DFT results

| crystal | space group | case | theory | computed Eg [eV] | measured |
|---|---|---|---|---|---|
| hexagonal Pd5La | #191 | +3% biaxial strain in the (0001) plane | GGA-PBE | 0.00 | - |
| tetragonal TaK3O8 | #121 | +1.5% biaxial strain in the (001) plane, other dimensions held | r²SCAN+D3(BJ)-ATM | 3.95 | - |
| rhombohedral ordered In0.5Ga0.5P0.75As0.25 | #160 | +1.5% biaxial strain in the (0001) plane | RPBE | 0.00 | - |
| monoclinic TaScAs2Cl2 | #10 | - | GGA-PBE | 0.00 | - |
| orthorhombic ordered Ba0.5Sr0.5ZrO3 | #38 | +1.12% shear strain between [100] and [010] | HSE06@PBE | 5.11 | - |
| rutile zinc fluoride | #136 | +2.25% shear strain between [001] and [100] | PBEsol0 | 6.59 | unstrained ZnF2 (P42/mnm): band gap 7.0 eV |
| tetragonal barium titanate | #87 | - | HSE | 3.92 | BaTiO3 (P4mm): band gap 3.55 eV (polycrystal, optical band gap) |
| orthorhombic SiPbN2F2 | #65 | - | AM05 | 0.00 | - |